At the hybrid DFT (HSE06) level, a Ga_Zn center in Cu4 Hf1 Zn4 (I4/mmm, no. 139) (site fraction 1/12) shows a density of states within about 0.4 eV of the Fermi level of 0.266 states/eV per atom. At the HISS level, a Ga_Mg (q = 0) center (next to 8 Mg and 4 Sn) in Ga1 Mg6 Sn1 (P4/mmm, no. 123) (32-atom simulation cell) shows a density of states within about 0.4 eV of the Fermi level of 0.312 states/eV per atom. According to DFT (PBEsol), Mg1 Pb2 S4 Sn1 (P-1, no. 2) has a volume of 23.2 Å³ per atom. At the AM05 level, a B_C center (next to 2 Nb, 3 Ta and 1 Ti) in C6 Nb2 Ta3 Ti1 (P-1, no. 2) (site fraction 1/12) (remark: doubtful: it includes the strain energy of another functional's geometry) shows a substitution energy of 0.16 eV. At the hybrid DFT (HSE06) level, a (101)-oriented Ag1 Bi1 O1 Se1 surface (P4/nmm, no. 129) (thickness t = 11.0 Å) shows a calculated band gap of 0.99 eV. In experiments on bulk Ag1 Bi1 O1 Se1 (P4/nmm), the band gap is 0.95 eV (powder, diffuse reflectance). At the hybrid DFT (HSE06) level, a (101)-oriented Ag1 Cu1 Ga4 surface (P4/mmm, no. 123) (thickness t = 3.4 Å) shows a calculated band gap of 0.00 eV. According to DFT (PBEsol), a Si_Sb center (4-fold site) in Cu1 La1 Pd1 Sb2 (Cmme, no. 67) (site fraction 1/12) has a density of states within about 0.4 eV of the Fermi level of 0.416 states/eV per atom. According to hybrid DFT (HSE06), a (11-20)-oriented In5 N1 P2 Sb2 surface (R3m, no. 160) (thickness t = 8.4 Å) has an electron affinity of 4.26 eV.